Simulation summary

Q: What does CHGNet 0.3.0 (machine-learned potential) give for cubic ordered PbSe0.75S0.25 (space group Pm-3m, no. 221)?
A: The volume is 29 Å³/atom.

Q: What does PBE+D3(BJ) give for nitratine (NaNO3) (space group R-3c)?
A: The volume is 13 Å³/atom.
When NaNO3 (R-3c) is measured, the volume is 12.50 Å³/atom (diffraction).

Task: estimate the PBE result for tetragonal Pb3Zr2S7 (space group I4/mmm, no. 139).
Answer: volume 26 Å³/atom

Q: What does PET-OMAD-S (machine-learned potential) give for orthorhombic Au4In7Sb (space group Amm2, no. 38)?
A: The volume is 24 Å³/atom.

Q: What does PBE give for orthorhombic FeCo2Ni (space group Cmmm, no. 65) (under biaxial strain of -0.5% in the (001) plane)?
A: The volume is 11 Å³/atom.

Q: What does LDA give for trigonal Al3P2As (space group P3m1, no. 156) (+1.5% strain applied along the [0001] axis)?
A: The volume is 21 Å³/atom.

Task: estimate the MS2 result for body-centered cubic tantalum.
Answer: volume 18 Å³/atom
As measured, it has a volume of 18.01 Å³/atom (diffraction).

Task: estimate the LDA result for rhombohedral aluminum carbide (space group R-3m, no. 166) (under biaxial strain of +1.5% in the (0001) plane).
Answer: volume 11 Å³/atom
Experimentally, unstrained Al4C3 (R-3m) has a volume of 11.42 Å³/atom (diffraction).

Q: What does r²SCAN give for orthorhombic Ba2SrTi3O9 (space group Amm2, no. 38) (-1.5% strain applied along the [100] axis)?
A: The volume is 13 Å³/atom.

Q: What does r²SCAN give for Ni3Sn2Bi2 (space group C2/m) (+4.5% biaxial strain in the (001) plane) (remark: doubtful: the cell's symmetry or starting geometry may have kept it from a lower structure)?
A: The volume is 20 Å³/atom.

Q: What does PET-OMat-S (machine-learned potential) give for CuScSiO4 (space group I212121) (at 3 GPa)?
A: The volume is 12 Å³/atom.

Task: estimate the PBE result for tetragonal PbZrTe3 (space group P4mm, no. 99).
Answer: volume 39 Å³/atom

Task: estimate the LDA result for β-Cu2HgI4 (space group I-42m) (-1.2% biaxial strain in the (100) plane).
Answer: volume 29 Å³/atom
Experimentally, unstrained Cu2HgI4 (I-42m) has a volume of 32.45 Å³/atom (diffraction).

Q: What does PW91 give for tetragonal PTO (space group P4mm, no. 99) (+0.8% strain applied along the [001] axis)?
A: The volume is 14 Å³/atom.
Experiment gives unstrained PbTiO3 (P4mm) a volume of 12.67 Å³/atom (158 K, diffraction).

Q: What does PBE give for La2TiFeO6 (space group Fm-3m)?
A: The volume is 12 Å³/atom.

Task: estimate the GFN1-xTB (tight binding) result for Mo2S3Se (space group R3m) (remark: doubtful: it relaxed to a cell whose proportions differ from the given one's by over 8%).
Answer: volume 18 Å³/atom

Task: estimate the r²SCAN result for hexagonal Ni2Sn (space group P63/mmc, no. 194).
Answer: volume 14 Å³/atom

Q: What does PBE+D3(BJ) give for BaCaMgTeO6 (space group F-43m)?
A: The volume is 13 Å³/atom.

Task: estimate the PBE+U result for LiBaVF6 (space group P-31c).
Answer: volume 16 Å³/atom

Task: estimate the CHGNet 0.3.0 (machine-learned potential) result for wurtzite gallium arsenide (space group P63mc, no. 186).
Answer: volume 24 Å³/atom
When GaAs (F-43m) is measured, the volume is 22.59 Å³/atom (diffraction).

Task: estimate the SevenNet-l3i5 (machine-learned potential) result for CdSiN2 (space group P3m1).
Answer: volume 12 Å³/atom

Task: estimate the PBE result for monoclinic YScN2 (space group C2/m, no. 12).
Answer: volume 13 Å³/atom

Task: estimate the PET-OMat-S (machine-learned potential) result for tetragonal FePtNi6 (space group P4/mmm, no. 123) (under biaxial strain of -3% in the (001) plane).
Answer: volume 11 Å³/atom

Q: What does r²SCAN give for Hf3SnO8 (space group Immm)?
A: The volume is 12 Å³/atom.